DFT results

Crystal	Space group	Case	Theory	Remark	Result	expt.
CoCu3Al4	P4/mmm	(110) surface, 8.2 Å film	DFT-PBEsol	-	electron work function 4.67 eV	-
IrBiS	P2_13, no. 198	Pb(Bi) center, 1-in-16 replacement	OFR2	-	calculated largest spacing between adjacent energy levels near the Fermi level 0.680 eV; calculated E_gap (HOMO-LUMO) 0.000 eV	-
Hf6PtAl2	P-62m, no. 189	neutral H(i) center, 27-atom simulation cell	DFT-r2SCAN	-	maximum atomic displacement in the host lattice 0.143 Å	-
θ-Al2O3	C2/m	Nb substituting for Al (6-fold site), 1 in 12	r2SCAN+rVV10	doubtful: differences from other cells or methods may come from unequal k-meshes, smearings or other settings	maximum spin magnetic moment on a single atom 1.105 Bohr magnetons	-
TiNb4TaC6	P1	neutral C vacancy (next to 4 Nb and 2 Ti), 36-atom cell, from the pure elements	r2SCAN+SOC	doubtful: it includes the strain energy of another functional's geometry	ΔE_f 0.46 eV	-
Sc4Pd2Al(0001)	R-3m, no. 166	thickness t = 14.7 Å	DFT-r2SCAN	-	surface energy σ 0.97 J m-2	-
TaNb14Sn	P4/mmm, no. 123	-	HSEsol	-	average DOS within approximately ±0.4 eV of the Fermi level 0.901 states/eV per atom	-
Hg2SeTe(100)	P-4m2, no. 115	thickness t = 6.7 Å	DFT-HSE06	-	calculated minimum vertical band gap 1.224 eV	-
ilmenite cobalt titanate(0001)	-	thickness t = 18.4 Å	DFT-r2SCAN	-	average DOS within approximately ±0.2 eV of the Fermi level 0.286 states/eV per atom; near-E_F spin polarization -100 %; maximum spin magnetic moment on a single atom 2.654 Bohr magnetons	-
LaIr2GeSi	I4mm, no. 107	-	DFT-r2SCAN	-	a-axis lattice constant 4.159 Å; lattice constant c 10.51 Å; density 11.41 g/cm³; mean nearest-neighbor separation 2.575 Å; separation of the closest pair of atoms 2.387 Å	-
okayamalite (Ca2B2SiO7)	-	-	r2SCAN+D4	-	average volume per atom 10.0 A^3/atom	volume 10.19 Å³/atom (diffraction)
In2Ga2SeTe3	P3m1, no. 156	Pb(In) center (site 1 of 2), 1-in-8 replacement	rev-vdW-DF2	doubtful	net μ_spin per cell 0.327 Bohr magnetons; maximum spin magnetic moment on a single atom 0.057 Bohr magnetons	-
Ti3Ag2	I4/mmm, no. 139	neutral Ti(Ag) center, Ag-rich limit, 25-atom supercell	DFT-r2SCAN	-	ΔE_f 0.85 eV	-
TaRuCu2	I4/mmm, no. 139	-	DFT (LDA)	-	average DOS within approximately ±0.2 eV of the Fermi level 0.396 states/eV per atom; mean Fermi velocity ⟨v_F⟩ 4.452 10⁵ m/s	-
LiCaAs(001)	Pnma, no. 62	thickness t = 11.8 Å	DFT-r2SCAN	-	electron affinity 1.62 eV	-
TiPdNiAl(110)	F-43m, no. 216	thickness t = 12.8 Å	rev-vdW-DF2	-	average DOS within approximately ±0.2 eV of the Fermi level 0.790 states/eV per atom	-
Mg6Y2Zr	P6/mmm, no. 191	neutral Zr(Y) center, 27-atom simulation cell	HISS	-	average DOS within approximately ±0.4 eV of the Fermi level 0.658 states/eV per atom	-
B2 PdAl	Pm-3m, no. 221	-	DFT-HSE06	-	average DOS within approximately ±0.4 eV of the Fermi level 0.235 states/eV per atom	-
Sc5SbSe5(100)	C2/m, no. 12	thickness t = 5.8 Å	TM	doubtful: the gap is so narrow that the bands may be crossed or inverted	calculated minimum vertical band gap 0.029 eV	-
La2TiRh4Si3	C222, no. 21	Pb(Si) center (4-fold site), 1-in-9 replacement	rev-vdW-DF2	-	average DOS within approximately ±0.4 eV of the Fermi level 0.681 states/eV per atom	-
Ti3Ni2Si3	Cmcm	-	DFT-HSE06	-	average DOS within approximately ±0.4 eV of the Fermi level 0.424 states/eV per atom	-
TaNi2Si2	Fmmm, no. 69	-	HISS	-	average DOS within approximately ±0.4 eV of the Fermi level 0.253 states/eV per atom	-
Cs3PS3	R3m, no. 160	neutral Li(i) center, 56-atom simulation cell	DFT-HSE06	-	calculated largest spacing between adjacent energy levels near the Fermi level 1.750 eV; calculated E_gap (HOMO-LUMO) 1.750 eV; net μ_spin per cell 1 Bohr magnetons; maximum spin magnetic moment on a single atom 0.312 Bohr magnetons	-
CaMgAl4	F-43m, no. 216	Sr(Ca) center, 1-in-8 replacement	SCAN	doubtful	average DOS within approximately ±0.4 eV of the Fermi level 0.515 states/eV per atom	-
WMoTe4	Cmm2, no. 35	-	DFT-HSE06	doubtful: it includes the strain energy of another functional's geometry	E_f -0.22 eV/atom	-
La2SnSe5	Pbam, no. 55	-	DFT-r2SCAN	-	E_f -1.64 eV/atom	-
Co2Pt2Cu	Imm2, no. 44	-	GAM	-	average DOS within approximately ±0.2 eV of the Fermi level 1.083 states/eV per atom; near-E_F spin polarization -70.94 %; maximum spin magnetic moment on a single atom 1.990 Bohr magnetons	-
WNi6Ga	P4/mmm, no. 123	neutral V(W) center, 32-atom simulation cell	DFT-r2SCAN	-	mean outward relaxation of the nearest neighbours around the defect -0.019 Å; maximum atomic displacement in the host lattice 0.033 Å	-
Au2Cu8Si(100)	C2/m, no. 12	thickness t = 6.3 Å	DFT (LDA)	-	average DOS within approximately ±0.2 eV of the Fermi level 0.362 states/eV per atom	-
ScGaAl2N4	Pm, no. 6	-	PET-OMat-S+D3(BJ) (machine-learned potential)	-	G_Hill 83.15 GPa; Hill Young's modulus E_H 215.2 GPa; Hill-averaged Poisson ratio 0.294; polycrystalline P-wave velocity 8.416 km/s; v_t (polycrystal) 4.545 km/s; Debye temperature Θ_D from the average sound velocity 667.5 K	-
SrPdZnSn2	P4/nmm	-	DFT-r2SCAN	-	average volume per atom 23.7 A^3/atom	-
cadmium sulfide(010)	Pmmn, no. 59	thickness t = 6.4 Å	DFT-HSE06	-	mean nearest-neighbor separation 2.501 Å; film thickness t from the outermost nuclear positions 4.192 Å; separation of the closest pair of atoms 2.470 Å	-